{"formula": "lithium aluminum telluride", "sg": "No. 62", "xc": "r2SCAN+rVV10", "heat of formation [eV per atom]": -0.77}
{"formula": "EuGaGeH", "sg": "No. 156", "xc": "r2SCAN", "heat of formation [eV per atom]": -0.61}
{"formula": "Ag2In3PdY3", "sg": "No. 187", "xc": "r2SCAN", "heat of formation [eV per atom]": -0.60}
{"formula": "Ho2Pt", "sg": "Pnma", "xc": "r2SCAN", "heat of formation [eV per atom]": -1.07}
{"formula": "Al4C5Y3", "sg": "No. 156", "xc": "r2SCAN", "heat of formation [eV per atom]": -0.35}
{"formula": "yttrium chloride", "sg": "No. 12", "lab value": "formation enthalpy = -2.523 eV/atom (CrCl3 type, 298 K)", "xc": "r2SCAN+D4", "heat of formation [eV per atom]": -2.67}
{"formula": "cesium hexabromotungstate(IV)", "sg": "No. 225", "lab value": "formation enthalpy = -1132 kJ/mol, or -1.304 eV/atom (single crystal, 298 K)", "xc": "vdW-DF-cx", "heat of formation [eV per atom]": -1.14}
{"formula": "AuMgPt", "sg": "No. 62", "xc": "r2SCAN", "heat of formation [eV per atom]": -0.60}
{"formula": "CuIIn2Se3", "sg": "No. 8", "xc": "HSE06+D3", "heat of formation [eV per atom]": -0.55}
{"formula": "HgSb2O6", "sg": "P-31m", "xc": "r2SCAN+rVV10", "heat of formation [eV per atom]": -1.34}
{"formula": "Cu2MoNbTi2", "sg": "No. 99", "xc": "r2SCAN", "heat of formation [eV per atom]": -0.14}
{"formula": "ordered Hf0.5Zr0.5Ge", "sg": "No. 14", "xc": "r2SCAN", "heat of formation [eV per atom]": -0.79}
{"formula": "rock-salt MgS", "sg": "Fm-3m", "lab value": "formation enthalpy = -345 kJ/mol (298 K, thermochemical tables)", "xc": "r2SCAN+rVV10", "heat of formation [eV per atom]": -1.70}
{"formula": "Al2N3Sc", "sg": "No. 36", "xc": "r2SCAN", "heat of formation [eV per atom]": -1.70}
{"formula": "NiTeZr", "sg": "No. 139", "xc": "r2SCAN+rVV10", "heat of formation [eV per atom]": -0.45}
{"formula": "Ba2Ru3ZnP4", "sg": "P4/nmm", "xc": "r2SCAN+rVV10", "heat of formation [eV per atom]": -1.01}
{"formula": "F4SrZn", "sg": "No. 36", "xc": "r2SCAN", "heat of formation [eV per atom]": -3.40}
{"formula": "skutterudite rhodium triarsenide", "xc": "r2SCAN+rVV10", "heat of formation [eV per atom]": -0.50}
{"formula": "Ni2RhPd2", "sg": "I4mm", "xc": "r2SCAN", "heat of formation [eV per atom]": 0.03}
{"formula": "Al2O7Rh2Zn", "sg": "No. 2", "xc": "r2SCAN", "heat of formation [eV per atom]": -1.96}
{"formula": "AlF5Hg", "sg": "No. 15", "xc": "r2SCAN", "heat of formation [eV per atom]": -2.86}
{"formula": "Rh4Ga3Ge", "sg": "Im-3m", "xc": "r2SCAN", "heat of formation [eV per atom]": -0.60}
{"formula": "CoGaIrZn", "sg": "No. 216", "xc": "r2SCAN", "heat of formation [eV per atom]": -0.23}
{"formula": "Ba3I2O5Sc2", "sg": "No. 139", "xc": "r2SCAN", "heat of formation [eV per atom]": -3.12}